DFT results

When monoclinic Pt6CoNiSi8 (platinum cobalt nickel silicide) in Cm is calculated with PET-OMat-S (machine-learned potential), the average volume per atom is 14.5 Å³/atom.
When monoclinic ordered Hf0.5Zr0.25Ti0.25N in C2/m is calculated with r2SCAN, the average volume per atom is 11.3 Å³/atom.
We ran rev-vdW-DF2 on alpha-SnSe in Pnma and found that its average volume per atom is 27.4 Å³/atom. Experiment gives SnSe (Fm-3m) a volume of 27.27 Å³/atom (diffraction).
We ran PBE on orthorhombic WTiO4 (tungsten titanium oxide) in Cmmm and found that its average volume per atom is 11.1 Å³/atom.
We ran WC on In8AsPSb6 in Imm2 and found that its average volume per atom is 33.1 Å³/atom.
When trigonal C1 V2 in P-3m1 is calculated with PBEsol, the average volume per atom is 10.7 Å³/atom. Experiment gives C1 V2 (Pbcn) a volume of 10.99 Å³/atom (diffraction).
When B20 cobalt monogermanide in P213 is calculated with r2SCAN, the average volume per atom is 12.0 Å³/atom.
We ran SevenNet-0 (machine-learned potential) on tetragonal Hg3 S2 Se1 in I-4m2 and found that its average volume per atom is 28.3 Å³/atom.
We ran r2SCAN on monoclinic Hg7 S2 Te5 in Cm and found that its average volume per atom is 32.6 Å³/atom.
When rock-salt zinc oxide in Fm-3m is calculated with r2SCAN, the average volume per atom is 9.8 Å³/atom. When ZnO (P63mc) is measured, the volume is 11.90 Å³/atom (293 K, diffraction).
When hcp aluminum in P63/mmc is calculated with PBE, the average volume per atom is 16.7 Å³/atom. In experiments on Al (Fm-3m), the volume is 16.41 Å³/atom (diffraction).
We ran MACE-MPA-0 (machine-learned potential) on monoclinic SiO2 (silica) in P21 and found that its average volume per atom is 15.8 Å³/atom. Measurements on SiO2 (P3121) find a volume of 12.62 Å³/atom (diffraction).
When rhombohedral ordered Cd0.8Hg0.2S0.2Se0.8 in R3m is calculated with PBEsol, the average volume per atom is 27.7 Å³/atom.
We ran PBE on InGa2N3 in Cm and found that its average volume per atom is 13.1 Å³/atom.
When cubic ordered CdTe0.75Se0.25 in P-43m is calculated with LDA, the average volume per atom is 31.6 Å³/atom.
When hexagonal ThFePb intermetallic in P-62m is calculated with SevenNet-0 (machine-learned potential), the average volume per atom is 22.3 Å³/atom.
We ran PBE+D3(BJ) on monoclinic S2 Se2 Sn1 Ta1 in Pm and found that its average volume per atom is 23.0 Å³/atom.
We ran PBE+D3(BJ) on spinel zinc indate in Fd-3m and found that its average volume per atom is 13.1 Å³/atom.
We ran PET-OMat-S (machine-learned potential) on rhombohedral NaLi6Sc intermetallic in R-3m and found that its average volume per atom is 22.1 Å³/atom.
We ran PBE on cubic LaY3Al4O12 (lanthanum yttrium aluminum oxide) in Im-3m and found that its average volume per atom is 10.4 Å³/atom.
When MgCo6Ge6 in P6/mmm is calculated with PET-OMat-S (machine-learned potential), the average volume per atom is 13.2 Å³/atom. Measurements on it find a volume of 13.27 Å³/atom (diffraction).
When hexagonal MnBi (manganese bismuth) in P63/mmc is calculated with PET-OMat-S (machine-learned potential), the average volume per atom is 23.2 Å³/atom. In experiments on it, the volume is 24.50 Å³/atom (diffraction).
We ran PBE on monoclinic N4 Pb1 Si2 in Cc and found that its average volume per atom is 12.1 Å³/atom.
We ran rev-vdW-DF2 on orthorhombic GeS in Pnma and found that its average volume per atom is 20.8 Å³/atom. When it is measured, the volume is 20.48 Å³/atom (diffraction).
We ran PET-MAD-S 1.6 (machine-learned potential) on ScIn3N4 in Pm-3m and found that its average volume per atom is 12.3 Å³/atom.
We ran PET-MAD-S 1.6 (machine-learned potential) on monoclinic ordered MgSn0.5Si0.5N2 in Pc and found that its average volume per atom is 12.3 Å³/atom.
We ran SevenNet-0 (machine-learned potential) on rhombohedral Br3 Cl1 Cs6 O1 in R-3c and found that its average volume per atom is 44.3 Å³/atom.
We ran r2SCAN on rhombohedral BaPtZnGa intermetallic in R3m and found that its average volume per atom is 24.5 Å³/atom.
When Co2AgPd in P2/m is calculated with EAM (force field), the average volume per atom is 13.7 Å³/atom.
When monoclinic Nb2WMo2 intermetallic in C2/m is calculated with PET-MAD-S 1.6 (machine-learned potential), the average volume per atom is 16.7 Å³/atom.
We ran PBE on trigonal SrZn2As2 (strontium zinc arsenide) in P-3m1 and found that its average volume per atom is 22.9 Å³/atom.
When tolbachite (copper(II) chloride) is calculated with r2SCAN+D3(BJ) (remark: doubtful: a missing or small moment may come from starting with too little spin, or none), the average volume per atom is 20.7 Å³/atom. Measurements on it find a volume of 21.92 Å³/atom (diffraction).